First-principles data

PET-MAD-S 1.6 (machine-learned potential) run on Si [Ia-3], neutral Si vacancy, 32-atom cell, from the pure elements finished: formation enthalpy = 2.33 eV; vs measured: Si (Fd-3m): vacancy formation energy = 3.6 eV (EPR)
PBEsol+D3 run on wurtzite gallium nitride, (10-10) surface, 5.5 Å film finished: electron affinity (EA) = 4.22 eV; vs measured: electron affinity = 4.06 eV ((10-10) face, scanning tunnelling spectroscopy in vacuum)
TPSS run on ordered In0.4Ga0.2Al0.4P [Cm] finished: electron effective mass m* = 0.15 m0
r²SCAN+rVV10 run on niobium monoxide [Pm-3m], neutral H in an interstitial position, 24-atom cell, O-rich (remark: doubtful: it includes the strain energy of another functional's geometry) finished: formation enthalpy = -0.23 eV
DFT (PBEsol) run on ordered PbS0.5Te0.25Se0.25 [Fmm2] (remark: doubtful: the gap is so narrow that the bands may be inverted) finished: harmonic mean of the directional hole effective masses = 0.089 m0
r²SCAN+D3(BJ) run on Ga3PAs2 [P6_3mc], (10-10) surface, 6.8 Å film finished: electron affinity (EA) = 3.83 eV
optB88-vdW run on ordered In0.8Ga0.2Sb [I-4m2], (100) surface, 4.6 Å film (remark: doubtful: it includes the strain energy of another functional's geometry) finished: E_surf = 0.42 J m-2
PET-OMAD-S+D3(BJ) (machine-learned potential) run on Ga6Te3Se2S, ultrathin sheet finished: mean in-plane stiffness (2D Young's modulus) = 62.65 N/m
r²SCAN+SOC run on Li4Ag2InBi [R3m], (11-20) surface, 11.6 Å film finished: work function φ = 3.79 eV
PBE+D3(BJ) run on BiAsSb2S2Te4 [Cm] finished: theoretical band gap = 0.20 eV
vdW-DF-cx run on ordered Sc0.5In0.5N, (100) slab, about 10 Å thick ({110} on the underlying cubic axes), with Y for the outermost Sc finished: electron affinity (EA) = 3.32 eV
LAK run on iron diboride [Pnma], (100) surface, 4.8 Å film (remark: doubtful: it includes the strain energy of another functional's geometry) finished: E_surf = 2.49 J m-2
PBE+D3(BJ) run on SnSSe [P3m1], ultrathin sheet, 1 layer finished: energy of cleavage = 0.34 J m-2
DFT (PBEsol) run on zinc telluride [I-4m2], neutral H in an interstitial position, under +1.6% of biaxial strain in the (001) plane, 32-atom cell finished: theoretical largest energy gap near the Fermi level = 0.558 eV, theoretical E_gap (HOMO-LUMO) = 0.251 eV; vs measured: undoped ZnTe (cubic, F-43m): band gap = 2.26 eV (300 K)
DFT (LDA) run on FeCoNi [C2/m] finished: minimum interatomic distance = 2.406 Å
PET-OMat-S (machine-learned potential) run on cobalt disilicide [I4/mmm], substitutional Ni impurity at the Si site, under -0.8% of biaxial strain in the (001) plane, 1 in 16 finished: ΔE_sub = 0.71 eV